Computed values

Task: estimate the PET-OMat-S (machine-learned potential) result for TaNi2Pd (Pmmn, no. 59).
Answer: cell volume per atom 13.4 Å³/atom

Task: estimate the PET-OMat-S (machine-learned potential) result for RuIrNi4Al2C (P4mm) (1 + 1 superlattice).
Answer: bulk elastic modulus 197 GPa

Q: What does GGA-PBEsol give for Ti3Ta (Pmmn)?
A: The formation energy is 0.07 eV/atom.

Task: estimate the GGA-PBEsol result for Ti3SnN (Cmcm, no. 63).
Answer: DOS near EF (about ±0.4 eV) 0.618 states/eV per atom, Voigt–Reuss–Hill shear modulus 71.97 GPa, E_VRH 186.2 GPa, maximum zone-centre vibrational frequency of the computational cell 621.7 cm-1, Hill-averaged Poisson ratio 0.294 and aggregate compressional wave velocity VP 6.264 km/s

Q: What does HSE give for Ca2Ni3CuSi2 (P3m1, no. 156)?
A: The formation energy is -0.48 eV/atom.

Q: What does r²SCAN give for TiMoMgC (P63mc)?
A: The lattice constant a is 3.046 angstrom, the unit-cell parameter c is 14.66 angstrom, the theoretical density is 5.079 g/cc, the average nearest-neighbor distance is 2.322 angstrom and the average distance between Ti and its 3 nearest neighbours is 2.085 angstrom.

Task: estimate the r²SCAN+D3(BJ) result for Ac2H2ClFI2 (R3m) (1 + 1 superlattice).
Answer: formation energy -2.19 eV/atom

Task: estimate the PET-MAD-S 1.6 (machine-learned potential) result for IrGe (P63/mmc, no. 194).
Answer: elastic constant C44 127.6 GPa, maximum zone-centre vibrational frequency of the computational cell 243.0 cm-1, Hill-averaged Poisson ratio 0.305, aggregate compressional wave velocity VP 4.766 km/s, polycrystalline transverse sound velocity 2.524 km/s and θD^el 332.2 K
Measurements on IrGe (Pnma) find a Debye temperature of 160 K (polycrystal, calorimetric, T^3 term of normal-state low-temperature heat capacity).

Task: estimate the PET-MAD-S 1.6 (machine-learned potential) result for Pd3S (Cmcm).
Answer: cell volume per atom 15.8 Å³/atom

Task: estimate the PET-OMat-S (machine-learned potential) result for Ta4ReWMnCr (Pmm2, no. 25) (3 + 3 superlattice).
Answer: formation energy -0.20 eV/atom

Task: estimate the PBE0 result for BaMg2Sb2 (I4/mmm, no. 139).
Answer: strong optical absorption onset E_onset at 10 μm⁻¹ 2.764 eV, R(589 nm) 31.00 %, optical constant n at 589 nm 3.512, k at 589 nm 0.058, optical constant n at 193 nm 1.071 and k at 193 nm 2.418

Q: What does GGA-PBEsol give for MgCdScN (P2/m, no. 10) (1 + 1 superlattice)?
A: The DOS near EF (about ±0.4 eV) is 0.727 states/eV per atom.

Task: estimate the r²SCAN result for ZnSnTe2 (R-3m) (1 + 1 superlattice).
Answer: cell volume per atom 27.5 Å³/atom

Q: What does r²SCAN give for Ta5Cu (P4/mmm, no. 123)?
A: The formation energy is 0.06 eV/atom.

Task: estimate the GLLB-SC result for MgCdZnHgSe4 (Pmm2, no. 25) (1 + 1 superlattice).
Answer: directionally averaged hole effective mass (harmonic mean) 0.307 mₑ

Task: estimate the HSE result for Ir3Ge2 (P-3m1, no. 164).
Answer: DOS near EF (about ±0.4 eV) 0.186 states/eV per atom

Q: What does LDA give for TaCo2 (Fd-3m, no. 227)?
A: The DOS near EF (about ±0.4 eV) is 1.428 states/eV per atom and the maximum spin magnetic moment on a single atom is 0.000 μ_B.

Task: estimate the LDA result for MnCo3Al4 (P4/mmm).
Answer: formation energy -0.55 eV/atom

Q: What does GGA-PBEsol give for Al2Te3 (I41md, no. 109)?
A: The formation energy is -0.36 eV/atom.
In the lab, Al2Te3 (phase not stated) shows a formation enthalpy of -319 kJ/mol.

Q: What does GGA-PBEsol give for Pd4Ag2ZnHg (Pmmm) (3 + 3 superlattice)?
A: The calculated band gap is 0.00 eV.

Task: estimate the r²SCAN result for BaSrCu2Ge4 (Amm2, no. 38) (1 + 1 superlattice).
Answer: DOS near EF (about ±0.4 eV) 0.373 states/eV per atom

Task: estimate the GGA-PBEsol result for BaCaZn2Bi2H2 (Pm, no. 6) (1 + 1 superlattice).
Answer: directionally averaged hole effective mass (harmonic mean) 0.078 mₑ

Q: What does OFR2 give for VPdPt4 (C2/m, no. 12)?
A: The calculated band gap is 0.00 eV.

Q: What does HISS give for Ca4Zn2Al (R-3m, no. 166)?
A: The cell volume per atom is 29.2 Å³/atom.

Task: estimate the TM result for Cr2Rh (Fd-3m, no. 227).
Answer: DOS near EF (about ±0.4 eV) 0.874 states/eV per atom

Task: estimate the HSEsol result for MnFeNi4GaSi (P4/mmm, no. 123) (3 + 3 superlattice).
Answer: calculated band gap 0.00 eV

Q: What does EAM (force field) give for FeCo2Pt2Pd3 (I4mm, no. 107) (1 + 1 superlattice)?
A: The cell volume per atom is 13.5 Å³/atom.

Q: What does r²SCAN give for LaYScGaC (Pmmm, no. 47) (1 + 1 superlattice)?
A: The formation energy is -0.54 eV/atom.

Task: estimate the PBEsol+D3(BJ) result for NaLiPbGeBr3Cl3 (R3, no. 146) (1 + 1 superlattice) (remark: doubtful: it includes the strain energy of another functional's geometry).
Answer: formation energy -1.32 eV/atom

Task: estimate the SCAN+rVV10 result for NiPtAl4 (P4/mmm, no. 123) (1 + 1 superlattice).
Answer: formation energy -0.82 eV/atom

Task: estimate the HSE result for Ca2ZrPbO6 (C2/m).
Answer: calculated band gap 3.69 eV

Task: estimate the HSE result for Ca2PN3 (Cmc21, no. 36).
Answer: optical transition energy (median) 9.264 eV